First-principles data

| crystal | space group | system | functional | remark | result | experiment |
|---|---|---|---|---|---|---|
| tetragonal ordered In<sub>0.5</sub>Al<sub>0.5</sub>P | P-4m2, tetragonal | - | revPBE | - | theoretical widest gap near the Fermi level 1.654 eV; theoretical gap between filled and empty levels 1.654 eV | In0.5Al0.5P (alloy, F-43m): smallest direct gap = 2.69 eV (film, 5 K) |
| (110)-oriented orthorhombic NiPd<sub>2</sub>Co surface | Pmm2, orthorhombic | 6.4 Å thin film | PBEsol | - | work function 5.17 eV | - |
| (100)-oriented orthorhombic chromium(III) tantalate surface | Pmn2<sub>1</sub>, orthorhombic | 9.1 Å thin film | r2SCAN+rVV10 | - | ionization potential 5.52 eV | - |
| AlPO4 | I-4 | neutral Al vacancy, under -1% of biaxial strain in the (001) plane, 30-atom cell | LDA | - | net spin moment of the cell 3 μB; largest spin moment on one atom 0.595 μB | - |
| (10-10)-oriented hexagonal tantalum(III) nitride surface | P-62m, hexagonal | 7.5 Å thin film | PBEsol | - | surface energy 3.00 J/m² | - |
| trigonal AlGaNAs | P3m1, trigonal | - | PBE | - | volume 17.1 Å³ per atom | - |
| (001)-oriented orthorhombic dicalcium cuprate surface | Immm, orthorhombic | 18.1 Å thin film | LDA+U | doubtful | density of states within about 0.2 eV of the Fermi level 0.112 states/eV per atom | - |
| monoclinic GaInSc<sub>2</sub>O<sub>6</sub> | Cm, monoclinic | - | r2SCAN | - | lattice constant a 11.39 Å; lattice constant b 3.153 Å; lattice constant c 6.847 Å | - |
| (111)-oriented cuprite dicopper oxide surface | - | 9.9 Å thin film | PBE | - | ionization potential 4.85 eV | ionisation energy = 5.78 eV ((111) face, 90 K, 6 eV laser photoemission) |
| trigonal ordered Hf<sub>0.5</sub>Zr<sub>0.5</sub>S<sub>2</sub> | P-3m1, trigonal | neutral vacant S site (VS) (site 3 of 4), 36-atom supercell, elemental reference states | PET-OMat-S+D3(BJ) (machine-learned potential) | - | formation energy 3.31 eV | - |
| niobium(IV) sulfide | - | neutral Nb on the S site (NbS) in a sheet, 36 atoms/cell | optB88-vdW | doubtful | work function 5.27 eV | - |
| cadmoselite (cadmium(II) selenide) | - | - | PBEsol | doubtful: it includes the strain energy of another functional's geometry | formation energy -0.55 eV per atom | formation enthalpy = -136.4 kJ/mol, or -0.7068 eV/atom (α, 298.15 K, emf) |
| (010)-oriented monoclinic Sn<sub>2</sub>Ge<sub>2</sub>SeTe<sub>3</sub> surface | Cm, monoclinic | 10.8 Å thin film | LAK | - | electron affinity 3.94 eV | - |
| Na10In2Se3S5 | P1 | - | MACE-MPA-0 (machine-learned potential) | - | formation energy -1.02 eV per atom | - |
| monoclinic InPt<sub>4</sub>Sb | C2/m, monoclinic | - | PET-OMAD-S (machine-learned potential) | - | volume 19.1 Å³ per atom | - |
| hexagonal AlCoZr<sub>6</sub>Sb | P-62m, hexagonal | - | MACE-MPA-0 (machine-learned potential) | doubtful: it relaxed to a cell whose proportions differ from the given one's by over 8% | volume 20.6 Å³ per atom | - |
| tetragonal Ga<sub>2</sub>PtFe | P4/mmm, tetragonal | - | SevenNet-0 (machine-learned potential) | - | elastic constant C44 53.39 GPa; Poisson's ratio (Hill average) 0.373 | - |
| (001)-oriented rock-salt cadmium(II) sulfide surface | Fm-3m, cubic | 13.5 Å thin film | PBEsol | doubtful | work function 5.12 eV | CdS (P63mc): work function = 4.7 eV |
| HfTiGeSi3 | C2 | (100) surface, 6.5 Å film | PBEsol | - | density of states within about 0.2 eV of the Fermi level 0.590 states/eV per atom | - |
| rhombohedral PbCaF<sub>4</sub> | R-3m, rhombohedral | -1% in-plane biaxial strain, (0001)-oriented (pseudocubic {111}) | HSE06@PBE | - | theoretical widest gap near the Fermi level 5.811 eV; theoretical gap between filled and empty levels 5.811 eV | - |
| (100)-oriented monoclinic sodium aurate surface | C2/m, monoclinic | 8.9 Å thin film | PBE+D4 | - | ionization potential 5.53 eV | - |
| NbMo2 | - | (10-10) film, about 12 Å thick ({211} on the underlying cubic axes), with W for the outermost Mo | PBEsol | - | density of states within about 0.2 eV of the Fermi level 0.713 states/eV per atom | - |
| (001)-oriented orthorhombic platinum monosilicide surface | - | 14.9 Å thin film | PBE | - | surface energy 1.44 J/m² | - |
| 1T-titanium(IV) selenide | - | neutral vacant Se site (VSe), 27 atoms/cell | r2SCAN+D3(BJ)-ATM | - | density of states within about 0.4 eV of the Fermi level 0.364 states/eV per atom | - |
| rhombohedral antimony(III) sulfide | R-3m, rhombohedral | nanosheet, number of layers: 2 | PET-MAD-S 1.6+D3(BJ) (machine-learned potential) | - | cleavage energy 0.36 J/m² | - |
| tetragonal Ni<sub>3</sub>Co | I4/mmm, tetragonal | - | PET-OMat-S (machine-learned potential) | - | lowest optical phonon at the zone centre (negative if imaginary) 207.6 cm⁻¹ | - |
| tetragonal Zn<sub>2</sub>CdMgO<sub>4</sub> | I4/mmm, tetragonal | - | PBE | - | bulk modulus 140 GPa | - |
| monoclinic VMoWS<sub>6</sub> | Cm, monoclinic | nanosheet, layer number N = 1 | r2SCAN+D3(BJ) | - | cleavage energy 0.49 J/m² | - |
| Sn3GeO8 | Immm | - | LDA | - | energy of mixing from SnO2 and GeO2 in the P42/mnm structure 33.10 meV/atom | - |
| monoclinic Ga<sub>3</sub>Zr | C2/m, monoclinic | neutral interstitial B (B<sub>i</sub>), 32 atoms/cell | r2SCAN | - | density of states within about 0.4 eV of the Fermi level 0.273 states/eV per atom | - |
| Ru2PSb | Pmn21 | (100) surface, 6.3 Å film | PBEsol | doubtful: it includes the strain energy of another functional's geometry | surface energy 1.46 J/m² | - |
| (100)-oriented tetragonal vanadium(IV) sulfide surface | P4<sub>2</sub>/mnm, tetragonal | 14.2 Å thin film | PBE | - | theoretical band gap 0.00 eV | - |